First-principles data

Au$_2$Pd$_6$Ti (Fmmm, #69) / r2SCAN / mean atomic volume: 15.4 Å3/atom
Zn$_4$Co$_2$Ho$_3$ (C2/m, #12) / r2SCAN / mean atomic volume: 18.6 Å3/atom
Ca5PaN5 (C2/m) / r2SCAN / mean atomic volume: 16.7 Å3/atom
AlCuNiTi (F-43m, #216) / r2SCAN / mean atomic volume: 12.9 Å3/atom
KCa(NH2)3 (P21/c) / r2SCAN / mean atomic volume: 11.0 Å3/atom; vs lab value: volume 11.40 Å³/atom (diffraction)
HfYN$_2$ (R-3m, #166) / r2SCAN / mean atomic volume: 12.9 Å3/atom
CoCs$_3$O$_3$ (Cmcm, #63) / r2SCAN+U+rVV10 / mean atomic volume: 24.5 Å3/atom
NpO2Cl (P21/m) / r2SCAN+rVV10 / mean atomic volume: 18.7 Å3/atom
Bi2CdS4 (C2/m) / r2SCAN+rVV10 / mean atomic volume: 24.4 Å3/atom
GaYNa$_2$I$_6$ (R3, #146) / r2SCAN+rVV10 / mean atomic volume: 38.3 Å3/atom
Ti2VMo3 (Cmmm) / r2SCAN / mean atomic volume: 15.2 Å3/atom
In$_4$HfMg$_2$ (Cmmm, #65) / r2SCAN / mean atomic volume: 24.0 Å3/atom
YbCo2Si2 (I4/mmm) / r2SCAN / mean atomic volume: 14.3 Å3/atom
NiMoP$_2$ (Pnma, #62) / r2SCAN / mean atomic volume: 13.0 Å3/atom
AlMoHf$_6$ (I4/mmm, #139) / r2SCAN / mean atomic volume: 20.4 Å3/atom
V$_2$Ti$_2$AlN$_3$ (P6$_3$/mmc, #194) / r2SCAN / mean atomic volume: 10.8 Å3/atom
Zn$_2$Au$_8$Pt (C2/m, #12) / r2SCAN / mean atomic volume: 16.6 Å3/atom
hexagonal Laves phase Cr$_2$Nb / r2SCAN / mean atomic volume: 13.8 Å3/atom; vs lab value: Cr2Nb (Fd-3m): volume 14.13 Å³/atom (diffraction)
SnGa$_3$Au$_4$Ca$_2$ (P-4m2, #115) / r2SCAN / mean atomic volume: 21.2 Å3/atom
Zn$_5$Ni$_4$ (I4/mmm, #139) / r2SCAN / mean atomic volume: 11.9 Å3/atom
BiIn$_2$Mg$_2$ (P4/mbm, #127) / r2SCAN+rVV10 / mean atomic volume: 24.8 Å3/atom
Sr2PdPt3Si4 (P-4m2) / r2SCAN / mean atomic volume: 18.3 Å3/atom
K2PtNpO6 (I4/mmm) / r2SCAN / mean atomic volume: 16.0 Å3/atom
Au$_2$Si (C2/m, #12) / r2SCAN / mean atomic volume: 17.8 Å3/atom
Zr$_2$ZnCaN$_4$ (Cmcm, #63) / r2SCAN / mean atomic volume: 12.8 Å3/atom
MgEuF$_4$ (Cmcm, #63) / r2SCAN / mean atomic volume: 13.4 Å3/atom
CeLaSi (I4/mmm, #139) / r2SCAN / mean atomic volume: 27.6 Å3/atom
Rh$_2$RaO$_6$ (P-31m, #162) / r2SCAN / mean atomic volume: 15.2 Å3/atom
RhY$_2$ (C2/m, #12) / r2SCAN / mean atomic volume: 25.6 Å3/atom
PrDyO$_4$H$_2$ (Pm, #6) / r2SCAN / mean atomic volume: 12.0 Å3/atom
YAg$_2$NaCl$_6$ (R3, #146) / r2SCAN+rVV10 / mean atomic volume: 24.7 Å3/atom
Ca2Pd6P3 (P-62m) / r2SCAN / mean atomic volume: 17.2 Å3/atom